Simulation summary

HSE06 predicts that ordered In$_{1.5}$Ga$_{0.5}$Ge$_{2}$O$_{7}$ [R$\bar{3}$m, rhombohedral] has a calculated band gap of 3.0 eV.

HSE06 predicts that CsNa2SbSe3S [Cm] has a calculated band gap of 2.8 eV.

SCAN+rVV10 predicts that I1 K1 O6 Pt1 [P312, trigonal] (under biaxial strain of +0.75% in the (11$\bar{2}$0) plane) has a calculated band gap of 2.5 eV.

PBEsol predicts that Mg2 S4 Si1 [Fd$\bar{3}$m, cubic] has a calculated band gap of 1.2 eV.

PBEsol gives Pt1 V5 [C2/m, monoclinic] (fixed Ta$_{5}$Pt cell) a calculated band gap of 0.0 eV.

As measured, MgSe (zinc blende, F-43m) has a band gap of 4.05 eV (300 K). PBEsol predicts that rock-salt MgSe [Fm-3m] has a calculated band gap of 1.8 eV.

Experiment gives ZnO2 (Pa-3) a band gap of 4.6 eV (nanostructure, optical absorption). AM05 gives ZnO$_{2}$ (zinc dioxide) [Pa$\bar{3}$, cubic] (under biaxial strain of -4.5% in the (001) plane, other dimensions fixed) a calculated band gap of 2.3 eV.

EV93 predicts that Cu2 Mg1 S2 Si1 Te2 [C2, monoclinic] has a calculated band gap of 1.5 eV.

HSE06 gives Cu1 N2 P1 [I$\bar{4}$2d, tetragonal] (remark: doubtful: the step to a band edge, which was taken from another method's bands, may not hold here) a calculated band gap of 3.4 eV.

GW (G0W0@PBEsol) predicts that ordered CaI$_{0.5}$Cl$_{1.5}$ [Cm, monoclinic] has a calculated band gap of 6.7 eV.

N12 predicts that ordered ZnSnS$_{1.5}$Se$_{0.5}$ [Cm, monoclinic] has a calculated band gap of 1.0 eV.

LDA gives D03 Cu$_{3}$Al (+1.5% [111] uniaxial strain, lateral dimensions fixed) a calculated band gap of 0.0 eV.

r2SCAN gives Sr3BiBr3 [Pm-3m] a calculated band gap of 1.9 eV.

As measured, unstrained AlPO4 (phase not stated) has an optical gap of 8.1 eV. GAM gives cristobalite-type aluminum orthophosphate [I$\bar{4}$, tetragonal] (under uniaxial strain of +0.75% in the [100] direction) a calculated band gap of 5.5 eV.

LDA predicts that ordered Rb$_{2}$Se$_{0.5}$Te$_{0.5}$ [R$\bar{3}$m, rhombohedral] (under biaxial strain of -3.6% in the (11$\bar{2}$0) plane, other dimensions fixed) has a calculated band gap of 1.6 eV.

HSE06 gives Li2SnN2 [P-3m1] a calculated band gap of 3.3 eV.